Formula; Symmetry; Case; Theory; Remark; Result; observed
indium(III) antimonide (InSb); -; under uniaxial strain of -0.5% in the [111] direction; PBE+D3; without LO-TO splitting; top optical phonon 171 cm⁻¹; unstrained InSb (zinc blende, F-43m): highest zone-centre phonon 180 cm⁻¹ (Raman spectroscopy)
V2STe2; P3m1, No. 156; -2.4% (0001) biaxial strain; PBE; doubtful; "density of states within about 0.4 eV of the Fermi level 0.637 states/eV per atom; largest spin moment on one atom 0.941 μB; energy relative to the unstrained cell 18.35 meV/atom"; -
HfCo2; Fd-3m, No. 227; at p = 6 GPa; LDA; -; lowest optical phonon at the zone centre (negative if imaginary) 108.0 cm⁻¹; -
Fe5Co2Ni3; P4/mmm, No. 123; -; PBEsol; -; "lattice constant a 2.478 Å; lattice constant c 17.54 Å; density 8.841 g/cm³; mean distance to the nearest neighbour 2.473 Å; shortest distance from Co to its first shell of neighbours 2.464 Å; longest distance from Co to its first shell of neighbours 2.486 Å"; -
SnS2; -; sheet, +1% uniaxial strain along a shortest lattice vector; PBEsol0; -; electron affinity 4.75 eV; -
NaSb; P4/mmm, No. 123; -1% (001) biaxial strain; PET-OMat-S (machine-learned potential); -; "energy relative to the unstrained cell 1.024 meV/atom; mean in-plane stress, positive in tension -0.624 GPa"; -
Ta2WMo3C6; Cm, No. 8; -; PET-OMat-S (machine-learned potential); -; energy of formation -0.12 eV per atom; -
cubic Laves phase CaPd2; -; at p = 1.5 GPa; r2SCAN; -; calculated band gap 0.00 eV; -
Ca2Bi2O5; P21/c, No. 14; -; MACE-MPA-0 (machine-learned potential); -; "shear modulus (Hill average) 18.23 GPa; Young's modulus (Hill average) 48.13 GPa"; -
cubic tripotassium antimonide; -; -; PBE; doubtful; hole mass (harmonic mean over directions) 0.366 m_e; -
InB6N7; Fmm2, No. 42; -; SevenNet-0+D3(BJ) (machine-learned potential); -; volume 10.2 Å³ per atom; -
Cu2SeP; R-3m, No. 166; -; PBEsol; -; energy of formation 0.04 eV per atom; -
Ge3Si; P3m1, No. 156; +5.4% shear deformation between [1-100] and [0001]; PET-OMAD-S (machine-learned potential); -; "energy relative to the unstrained cell 7.834 meV/atom; shear stress 2.071 GPa"; -
In2GaAl4P7; Imm2, No. 44; +1% (001) biaxial strain; GFN1-xTB (tight binding); -; "energy relative to the unstrained cell 1.335 meV/atom; mean in-plane stress, positive in tension 0.932 GPa"; -
ZrWN2; P-6m2; -; PBE; -; "density of states within about 0.2 eV of the Fermi level 0.146 states/eV per atom; mean Fermi velocity 2.824 10⁵ m/s"; -
PbSn; R-3m, No. 166; -; PBE; without LO-TO splitting; top optical phonon 77 cm⁻¹; -
Pt2Pd2GeSi3; Pm, No. 6; -; r2SCAN; doubtful: it includes the strain energy of another functional's geometry; energy of formation -0.57 eV per atom; -
vanadium(IV) oxide (VO2); I4/mmm, No. 139; +1% (100) biaxial strain; PBEsol; -; "density of states within about 0.4 eV of the Fermi level 0.509 states/eV per atom; spin polarisation near the Fermi level 45.78 %; largest spin moment on one atom 0.713 μB; energy relative to the unstrained cell 0.618 meV/atom; mean in-plane stress, positive in tension 0.465 GPa"; -
SiSn; F-43m; -; WC; -; volume 26.9 Å³ per atom; -
Pt2CuAl5; Pm, No. 6; -; PET-OMAD-S (machine-learned potential); doubtful: it relaxed to a cell whose proportions differ from the given one's by over 8%; volume 14.5 Å³ per atom; -
thortveitite (Sc2Si2O7); C2/m; +2% biaxial strain in the (001) plane; PBE; -; "energy relative to the unstrained cell 6.351 meV/atom; mean in-plane stress, positive in tension 4.399 GPa"; -
BaSr2Ti3O9; P-3m1, No. 164; -; SevenNet-l3i5 (machine-learned potential); -; bulk modulus 164 GPa; -
CaSrTi2O6; Amm2, No. 38; -; rigid-ion Morse (force field); "doubtful; without LO-TO splitting"; top optical phonon 747 cm⁻¹; -
Mn2FePtNi12; Pmmm, No. 47; -1% (010) biaxial strain; MACE-MPA-0 (machine-learned potential); -; "energy relative to the unstrained cell 1.925 meV/atom; mean in-plane stress, positive in tension -2.733 GPa"; -
antimony(III) sulfide (Sb2S3); R-3m, No. 166; -0.5% (0001) biaxial strain; PBE+D3(BJ); -; "lattice constant a 3.863 Å; lattice constant c 27.30 Å; density 4.796 g/cm³; mean distance to the nearest neighbour 2.702 Å; shortest distance from S to its first shell of neighbours 2.661 Å; longest distance from S to its first shell of neighbours 2.868 Å"; unstrained Sb2S3 (Pnma): density 4.64 g/cm³ (288 to 298 K)
TiTaVSi6; P2, No. 3; -; rSCAN; -; density of states within about 0.2 eV of the Fermi level 0.280 states/eV per atom; -
ZrTi2Hf2N5; R3m, No. 160; -; PET-MAD-S 1.6 (machine-learned potential); -; "shear modulus (Hill average) 139.5 GPa; Young's modulus (Hill average) 348.8 GPa; elastic constant C11 401.2 GPa; elastic constant C12 124.6 GPa; elastic constant C13 166.5 GPa; elastic constant C33 378.4 GPa"; -
gallium(III) phosphide (GaP); -; -; HSE03; -; calculated smallest direct gap 2.702 eV; smallest direct gap 2.8 eV
Sr3FeIrO6; R-3c, No. 167; -; PBE; doubtful: it includes the strain energy of another functional's geometry; energy of formation -2.15 eV per atom; -
Co2Cu; I4/mcm, No. 140; at p = 6 GPa; PBE; -; net moment 1.11 μB per atom; -
Sn2PtS6; P-3m1; -; PBE+D3(BJ); -; bulk modulus 42 GPa; -
W2MoO9; P-3m1, No. 164; -; SCAN; doubtful: it includes the strain energy of another functional's geometry; energy of formation -2.15 eV per atom; -